HSE06+D3(BJ) run on Mo2W2Se7S (Cm), -1.5% uniaxial strain along [001] finished: theoretical Eg (direct) = 1.585 eV
r2SCAN meta-GGA run on orthorhombic scandium gallium aluminum nitride (ScGa2AlN4) (Cmmm, no. 65), +3% biaxial strain in the (010) plane finished: cell volume per atom = 10.0 Å^3/atom
HSE06+D3 run on rhombohedral lithium titanium chloride (Li2TiCl6) (R-3, no. 148) finished: min. optical phonon freq. at Γ (imag. as negative) = 93.27 cm^-1
vdW-DF3-opt2 run on rhombohedral Ba-Pt-Ga compound BaPtGa2 (R-3m, no. 166) finished: theoretical bandgap energy = 0.00 eV
HSE06 hybrid DFT run on Ge3Si2C3 (Fmm2) (remark: without LO-TO splitting) finished: ω_max(Γ) = 744 cm^-1
PET-MAD-S 1.6 (machine-learned potential) run on orthorhombic BrCs2I3Pb (Immm, no. 71) finished: formation energy per atom = -1.57 eV/atom
r2SCAN meta-GGA run on tetragonal scheelite BiO4V finished: cell volume per atom = 12.7 Å^3/atom; vs lab value: BiO4V (Pbcn): volume 13.44 Å³/atom (diffraction)
DFT (PBEsol) run on trigonal C2MoSi2W3 (P3m1, no. 156) finished: crystal density = 11.93 g/cm3, mean distance to the closest neighbouring atom = 2.245 Å, cell parameter a = 3.087 Å, cell parameter along the c axis = 12.27 Å, mean distance between the molybdenum site and the 3 closest atoms = 2.121 Å
SOGGA run on orthorhombic BeHg3SeTe3 (Pmm2, no. 25) finished: modulus of rigidity (Hill average) = 17.54 GPa, VRH-averaged elastic modulus E = 47.02 GPa, Poisson's ratio (Voigt–Reuss–Hill average) = 0.340, longitudinal wave velocity of the polycrystalline aggregate = 3.087 km/s, transverse acoustic velocity vT in polycrystalline form = 1.519 km/s, Debye temperature ΘD from the average sound velocity = 164.7 K
r2SCAN meta-GGA run on monoclinic At5Cs2Li3 (C2/m, no. 12) finished: hole effective mass mh* harmonically averaged over directions = 0.812 m₀
r²SCAN+D3(BJ) run on tetragonal Sc-Ti-Zr-Cu compound ScTiZr6Cu4 (I4mm, no. 107) finished: cell volume per atom = 18.3 Å^3/atom
r2SCAN meta-GGA run on tetragonal La-Al-Cd compound La2AlCd (P4/mmm, no. 123) finished: mean density of states in a window of roughly ±0.2 eV centred on EF = 0.685 states/eV per atom, avg. Fermi velocity vF = 3.208 10⁵ m/s